{"compound": "L12 NiPt3", "space_group": "#221", "method": "LDA", "remark": "doubtful", "⟨vF⟩ [10⁵ m/s]": 2.938}
{"compound": "Ti2NbMoC4", "space_group": "#160", "method": "LDA", "electronic density of states near the Fermi level (within about 0.2 eV) [states/eV per atom]": 0.394}
{"compound": "SiO2 (silica)", "space_group": "#139", "system": "(001) biaxial strain, ε = +1%", "method": "r²SCAN", "remark": "doubtful", "harmonic mean of the directional hole effective masses [m₀]": 1.610}
{"compound": "CoNiSi4", "space_group": "P4/mmm", "system": "+2% uniaxial strain along [001]", "method": "PET-OMat-S (machine-learned potential)", "strain energy per atom [meV per atom]": 1.399, "longitudinal stress in uniaxial tension (+) or compression (−) [GPa]": 1.718}
{"compound": "Fe4Hf3Si6", "space_group": "#139", "method": "GGA-PBE", "volume per atom [Å³/atom]": 14.5}
{"compound": "Cd3Cu2MgO6", "space_group": "#99", "method": "rVV10", "density ρ [g/cm^3]": 5.732, "mean distance to the closest neighbouring atom [Å]": 2.117, "cell parameter a [Å]": 4.067, "c lattice constant [Å]": 10.24, "average nearest-neighbor distance at the 4-coordinate Cu site [Å]": 2.043}
{"compound": "Pb3ZrSn2O9", "space_group": "#123", "system": "at the lattice parameters of Pb3ZrTi2O9", "method": "r²SCAN", "calculated VBM–CBM gap [eV]": 3.15}
{"compound": "ZrTi3VN5", "space_group": "#107", "method": "r²SCAN", "remark": "doubtful: it includes the strain energy of another functional's geometry", "heat of formation [eV/atom]": -1.76}
{"compound": "Zr2TaCo3", "space_group": "#8", "method": "GGA-PBEsol", "volume per atom [Å³/atom]": 15.3}
{"compound": "Pb2ZrSnO6", "space_group": "#25", "method": "GGA-PBEsol", "me* [m₀]": 0.34}
{"compound": "Sr5Fe2CrO10", "space_group": "#42", "method": "PBE+U", "net magnetic moment μ [Bohr magnetons per atom]": 0.11}
{"compound": "RbCdBr3", "space_group": "Pm-3m", "method": "PBE+D3(BJ)", "heat of formation [eV/atom]": -1.41, "expt.": "RbCdBr3 (Pnma): formation enthalpy = -727 kJ/mol (by solution calorimetry)"}
{"compound": "Pt3S2Se4", "space_group": "#8", "system": "+2% strain along the [001] axis, no transverse cell relaxation", "method": "LDA", "remark": "doubtful", "electronic density of states near the Fermi level (within about 0.2 eV) [states/eV per atom]": 0.199}
{"compound": "BaFe2ZrO6", "space_group": "#123", "method": "GGA-PBEsol", "electronic density of states near the Fermi level (within about 0.2 eV) [states/eV per atom]": 0.522, "spin polarisation of the electronic states near the Fermi level [%]": -62.47, "highest spin magnetic moment among all atomic sites [μ_B]": 2.232}
{"compound": "Ga3Al4As7", "space_group": "#160", "system": "R3m site ordering, fraction of unlike pairs = 29%", "method": "PBE+D3(BJ)", "me* [m₀]": 0.06}
{"compound": "Hf3NbO8", "space_group": "#25", "system": "-0.75% axial strain in the [001] direction", "method": "GGA-PBE", "cell parameter a [Å]": 3.589, "lattice constant b [Å]": 7.168, "c lattice constant [Å]": 5.160, "density ρ [g/cm^3]": 9.461, "mean distance to the closest neighbouring atom [Å]": 2.054, "distance from niobium to the closest atom in its first coordination shell [Å]": 2.031}